Task: estimate the MACE-MPA-0 (machine-learned potential) result for θ-TaN (biaxial ε_∥ = -2%, (0001) plane).
Answer: strain energy per atom 22.21 meV atom⁻¹ and ⟨σ_∥⟩ (tension positive) -16.63 GPa

Task: estimate the PET-OMAD-S (machine-learned potential) result for CsCl-type CsAu [Pm-3m, cubic].
Answer: volume per atom 36.0 Å3/atom
When CsAu (Pm-3m) is measured, the volume is 38.60 Å³/atom (293 K, diffraction).

Task: estimate the PBE+D3(BJ) result for ZnHgH3F [Amm2, orthorhombic].
Answer: computed bandgap 1.45 eV

Q: What does LDA give for RhPtO4 [Cmmm] (-0.75% uniaxial strain along [010]) (remark: doubtful: the average over energy may be far from the value at the Fermi level itself, and can even change the other way)?
A: The electronic density of states near the Fermi level (within about 0.2 eV) is 0.670 states/eV per atom.